Simulation summary

With DFT (PBEsol), we obtain for Hf₅C₄P in Immm a bulk modulus K of 219 GPa. With DFT (r2SCAN), we obtain for Rb2Na2Cu2SbP in Pm an onset energy of strong light absorption (abs. coeff. 10/μm) of 2.029 eV, a power reflection coefficient at 589 nm of 28.00 %, a refractive index n (λ = 589 nm) of 3.157, a k (589 nm) of 0.510, a refractive index n (λ = 193 nm) of 1.044 and a k (193 nm) of 1.638. Calculations on Ca2SnO4 in Pbam (+3% biaxial strain in the (100) plane) with hybrid DFT (HSE06) yield a maximum first-shell bond length around tin of 2.168 Å and a (100) out-of-plane strain of -1.674 %. With BEEF-vdW, we obtain for HfSb in P4/nmm (remark: doubtful: it includes the strain energy of another functional's geometry) a ΔE (vs. P63/mmc phase) of -42.64 meV atom⁻¹. With CHGNet 0.3.0 (machine-learned potential), we obtain for hexagonal Cr₂N (-1.6% uniaxial strain along [0001]) a strain energy of 0.732 meV atom⁻¹ and a uniaxial stress σ (positive in tension) of -1.608 GPa. Calculations on GdNbO₄ in C2/c with TASK yield a net spin moment of 1.17 μB/atom. With PET-OMat-S (machine-learned potential), we obtain for YbVO4 in I41/amd a cell volume per atom of 13.2 Å3/atom. Measurements on it find a volume of 12.87 Å³/atom (diffraction). With rVV10, we obtain for CCl3F3Si in C2/m (+2.4% uniaxial strain along [100]) an effective mass of electrons of 1.95 m_e. Calculations on Nb3P2 in P4/mbm (on the lattice of Nb3B2) with DFT (PBEsol) yield a near-Fermi-level density of states (DOS, window half-width ≈ 0.2 eV) of 0.530 states/eV per atom. Calculations on Ti₃Nb₃Ge₄ in Amm2 (+1% biaxial strain in the (001) plane) with DFT (r2SCAN) yield a cell volume per atom of 16.5 Å3/atom. Calculations on Sc2TeSe in R3m (R3m order with 55% unlike pairs) with DFT (r2SCAN) yield a near-Fermi-level density of states (DOS, window half-width ≈ 0.4 eV) of 0.551 states/eV per atom and an energy relative to the R3m ordering with 40% unlike pairs of 30.23 meV atom⁻¹. Calculations on Ti4SnSiC2 in P-6m2 (-1% uniaxial strain along [11-20]) with hybrid DFT (HSE06) yield a cell volume per atom of 13.6 Å3/atom. With DFT (PBEsol), we obtain for Hf6CoSe2 in P-62m (+2.4% uniaxial strain along [1-100]) a near-Fermi-level density of states (DOS, window half-width ≈ 0.2 eV) of 0.528 states/eV per atom, a strain energy of 5.117 meV atom⁻¹ and a uniaxial stress σ (positive in tension) of 3.811 GPa. With PET-OMat-S (machine-learned potential), we obtain for Cu₃AsS₃Se in Amm2 a modulus of rigidity (Hill average) of 27.66 GPa, an E_VRH of 73.37 GPa, a maximum zone-centre vibrational frequency of the computational cell of 307.9 cm^-1, an energy relative to the Cm ordering of 1.032 meV atom⁻¹, a Poisson's ratio (Voigt–Reuss–Hill average) of 0.326 and a polycrystalline longitudinal elastic wave velocity vl of 4.775 km s⁻¹. Calculations on Ba₂ScBiN₆ in P4/mmm (+0.8% uniaxial strain along [110]) with CHGNet 0.3.0 (machine-learned potential) yield a strain energy of 0.227 meV atom⁻¹ and a uniaxial stress σ (positive in tension) of 0.558 GPa. Calculations on Ba₂SrI₆ in P-62m (+1.6% uniaxial strain along [11-20]) with AK13 yield a theoretical minimum direct band gap of 4.628 eV. With DFT (PBEsol), we obtain for B5Al3PSb7 in Pmm2 a cell volume per atom of 20.9 Å3/atom. Calculations on CuNiO₂ in C2/c with DFT (PBEsol) yield a cell volume per atom of 10.1 Å3/atom. With PET-OMat-S (machine-learned potential), we obtain for CoNiAl₂ in I4/mmm a modulus of rigidity (Hill average) of 67.68 GPa, an E_VRH of 178.2 GPa, an elastic stiffness c11 of 287.8 GPa, an elastic stiffness c12 of 49.73 GPa, an elastic stiffness c13 of 149.2 GPa and an elastic stiffness c33 of 188.1 GPa. With GAM, we obtain for WSSe in P3m1 (P3m1 order with 13% unlike pairs) (remark: doubtful: it includes the strain energy of another functional's geometry) an E_form of -0.23 eV per atom. With r2SCAN+rVV10, we obtain for PbSnSe₂ in Amm2 (+2% uniaxial strain along [010], other dimensions held) a theoretical band gap of 0.78 eV. Calculations on Ta3Fe in Pm-3n with DFT (PBEsol) yield a cell volume per atom of 15.9 Å3/atom. Calculations on RbCuWO₄ in I-4 (-1.5% biaxial strain in the (001) plane) with hybrid DFT (HSE06) yield an a of 5.826 Å, a c-axis length of 8.006 Å, a volumetric mass density of 4.849 g cm⁻³, a mean nearest-neighbor separation of 1.985 Å, a shortest center-to-vertex distance in the Rb coordination polyhedron of 2.931 Å and a maximum first-shell bond length around rubidium of 3.310 Å. Calculations on Mo2IrO6 in P-3m1 (at 7.5 GPa) with DFT (r2SCAN) (remark: not the ground state) yield an a of 3.487 Å, a c-axis length of 8.286 Å, a volumetric mass density of 9.135 g cm⁻³, a mean nearest-neighbor separation of 2.084 Å, a shortest center-to-vertex distance in the Mo coordination polyhedron of 2.098 Å and a maximum first-shell bond length around molybdenum of 2.131 Å. Calculations on PtRuGeSi in Pm with DFT (PBEsol) yield a theoretical band gap of 0.00 eV. With rev-vdW-DF2, we obtain for FeCl₂F₆ in R-3 (at 4.5 GPa) a net spin moment of 0.22 μB/atom. Calculations on CaCoNiGe₂ in P4₂/mmc with DFT (r2SCAN) yield an E_form of -0.51 eV per atom. Calculations on AlB2-type MoB₂ (+3% biaxial strain in the (11-20) plane) with PBEsol+DMFT yield a largest persistent d-electron local moment in the paramagnet of 0.172 μ_B, a max. instantaneous d moment of 1.756 μ_B and a ratio of the quasiparticle effective mass to the band mass of 1.151. Calculations on Mn₂IrCo₂PdGa₂ in P-4m2 (at 4 GPa) with LAK yield a theoretical band gap of 0.00 eV. With PBEsol+DMFT, we obtain for V₂Al in I4/mmm a largest persistent d-electron local moment in the paramagnet of 0.286 μ_B, a max. instantaneous d moment of 1.913 μ_B and a ratio of the quasiparticle effective mass to the band mass of 1.355. With DFT (r2SCAN), we obtain for AlSnO₃ in P-31m a cell volume per atom of 13.8 Å3/atom. Calculations on V₂OH₂F₂ in C2/c (+3.6% shear strain between [010] and [001]) with optB88-vdW (remark: doubtful) yield a mh* (harmonic average over directions) of 4.081 m_e.